Calculations on ordered CdSe0.5Te0.5 (I-42d, tetragonal) (pressure: 2 GPa) with LDA (remark: without LO-TO splitting) yield a highest phonon wavenumber at q = 0 (without LO–TO splitting) of 211 cm^-1.

With PBEsol+U, we obtain for ordered Cd0.5Zn0.5O (P6_3/mmc, hexagonal) (remark: without LO-TO splitting) a highest phonon wavenumber at q = 0 (without LO–TO splitting) of 807 cm^-1.

Calculations on BaAuZn2 (R-3m) with r2SCAN (remark: without LO-TO splitting) yield a highest phonon wavenumber at q = 0 (without LO–TO splitting) of 160 cm^-1.

With PET-OMat-S (machine-learned potential), we obtain for WV (Pm-3m, cubic) (remark: without LO-TO splitting) a highest phonon wavenumber at q = 0 (without LO–TO splitting) of 280 cm^-1.

With r2SCAN, we obtain for Al2NP (R3m, rhombohedral) (remark: without LO-TO splitting) a highest phonon wavenumber at q = 0 (without LO–TO splitting) of 662 cm^-1.

Calculations on BiSbS3 (P21/m) with PBEsol (remark: without LO-TO splitting) yield a highest phonon wavenumber at q = 0 (without LO–TO splitting) of 306 cm^-1.

Calculations on K3AgCl4 (Cmmm, orthorhombic) (fixed K3NaCl4 cell) with r2SCAN (remark: without LO-TO splitting) yield a highest phonon wavenumber at q = 0 (without LO–TO splitting) of 183 cm^-1.

With r2SCAN, we obtain for HfZr2 (P6/mmm, hexagonal) (-1.5% biaxial strain in (0001), no Poisson relaxation) (remark: without LO-TO splitting) a highest phonon wavenumber at q = 0 (without LO–TO splitting) of 170 cm^-1.

With rVV10, we obtain for LiSeO3F (C2/m) (remark: without LO-TO splitting) a highest phonon wavenumber at q = 0 (without LO–TO splitting) of 925 cm^-1.

Calculations on WB2 (R-3m, rhombohedral) with PBEsol (remark: without LO-TO splitting) yield a highest phonon wavenumber at q = 0 (without LO–TO splitting) of 925 cm^-1.

With r2SCAN, we obtain for BaSr2CaSe4 (P2/m, monoclinic) (-3% strain applied along the [100] axis) (remark: without LO-TO splitting) a highest phonon wavenumber at q = 0 (without LO–TO splitting) of 189 cm^-1.

Calculations on MoP (P-6m2, hexagonal) ((11-20) plane strained biaxially by -2%) with HSE06 (remark: without LO-TO splitting) yield a highest phonon wavenumber at q = 0 (without LO–TO splitting) of 443 cm^-1. Measurements on unstrained MoP (P-6m2) find a highest zone-centre phonon of 409 cm⁻¹ (single crystal, Raman at room temperature).

With SevenNet-l3i5+D3(BJ) (machine-learned potential), we obtain for PN2F5 (P1, triclinic) (remark: doubtful: it relaxed to a cell whose proportions differ from the given one's by over 8%; without LO-TO splitting) a highest phonon wavenumber at q = 0 (without LO–TO splitting) of 2400 cm^-1.

Calculations on NaBiHf2O6 (Imm2, orthorhombic) (+2% strain applied along the [001] axis) with r2SCAN (remark: without LO-TO splitting) yield a highest phonon wavenumber at q = 0 (without LO–TO splitting) of 795 cm^-1.

With HSE06, we obtain for CdZn2STe2 (I-4m2) (-3% uniaxial strain along [001]) (remark: without LO-TO splitting) a highest phonon wavenumber at q = 0 (without LO–TO splitting) of 252 cm^-1.

With HSE06+D3(BJ), we obtain for Cu2SiO3 (Cmc2_1, orthorhombic) (remark: without LO-TO splitting) a highest phonon wavenumber at q = 0 (without LO–TO splitting) of 1178 cm^-1.

Calculations on SrHg2Ge2 (I4/mmm, tetragonal) (fixed SrHg2In2 cell) with PBEsol (remark: without LO-TO splitting) yield a highest phonon wavenumber at q = 0 (without LO–TO splitting) of 114 cm^-1.

Calculations on SrAl2P2 (R-3m, rhombohedral) with PET-OMat-S (machine-learned potential) (remark: without LO-TO splitting) yield a highest phonon wavenumber at q = 0 (without LO–TO splitting) of 429 cm^-1.

Calculations on 8H-SiC (P63mc) (at 5 GPa) with PBEsol (remark: without LO-TO splitting) yield a highest phonon wavenumber at q = 0 (without LO–TO splitting) of 963 cm^-1. Experiment gives SiC (3-layer polytype, F-43m) at ambient pressure a highest zone-centre phonon of 795 cm⁻¹ (Raman).

With MACE-MPA-0 (machine-learned potential), we obtain for ZrAgAl (P-6m2, hexagonal) (remark: without LO-TO splitting) a highest phonon wavenumber at q = 0 (without LO–TO splitting) of 288 cm^-1.

Calculations on MgZn2Se3 (Imm2, orthorhombic) with r2SCAN (remark: without LO-TO splitting) yield a highest phonon wavenumber at q = 0 (without LO–TO splitting) of 296 cm^-1.

With SevenNet-0 (machine-learned potential), we obtain for TiMo3CN (Imm2, orthorhombic) (remark: without LO-TO splitting) a highest phonon wavenumber at q = 0 (without LO–TO splitting) of 585 cm^-1.

With PET-OMAD-S (machine-learned potential), we obtain for ZrIr2In (I4/mmm, tetragonal) (remark: without LO-TO splitting) a highest phonon wavenumber at q = 0 (without LO–TO splitting) of 215 cm^-1.

With r2SCAN, we obtain for SrIr2Zn (R-3m, rhombohedral) (remark: without LO-TO splitting) a highest phonon wavenumber at q = 0 (without LO–TO splitting) of 251 cm^-1.

With PBEsol, we obtain for Na2HfSeO6 (R-3, rhombohedral) (fixed Na2HfTeO6 cell) (remark: without LO-TO splitting) a highest phonon wavenumber at q = 0 (without LO–TO splitting) of 755 cm^-1.

Calculations on InGaAl2P2Sb2 (P2, monoclinic) with r2SCAN (remark: without LO-TO splitting) yield a highest phonon wavenumber at q = 0 (without LO–TO splitting) of 378 cm^-1.

With r2SCAN, we obtain for fluorite-type PtAl2 (Fm-3m, cubic) (+2.4% uniaxial deformation along [111], cell otherwise fixed) (remark: without LO-TO splitting) a highest phonon wavenumber at q = 0 (without LO–TO splitting) of 284 cm^-1.

With HSE06, we obtain for ZrIrRhIn (I-4m2, tetragonal) (remark: without LO-TO splitting) a highest phonon wavenumber at q = 0 (without LO–TO splitting) of 217 cm^-1.

Calculations on PtSBr2 (P2_1/m, monoclinic) with rVV10 (remark: without LO-TO splitting) yield a highest phonon wavenumber at q = 0 (without LO–TO splitting) of 362 cm^-1.

Calculations on SrScPt2Zn (I-4m2, tetragonal) with HSE06 (remark: without LO-TO splitting) yield a highest phonon wavenumber at q = 0 (without LO–TO splitting) of 252 cm^-1.

Calculations on SrTiF6 (R-3m, rhombohedral) with r2SCAN (remark: without LO-TO splitting) yield a highest phonon wavenumber at q = 0 (without LO–TO splitting) of 633 cm^-1.

Calculations on InSb-I (+1.2% strain applied along the [110] axis) with GAM (remark: without LO-TO splitting) yield a highest phonon wavenumber at q = 0 (without LO–TO splitting) of 154 cm^-1. As measured, unstrained InSb (F-43m) has a highest zone-centre phonon of 179.5 cm⁻¹ (300 K, THz-TDS and far-FTIR reflectivity).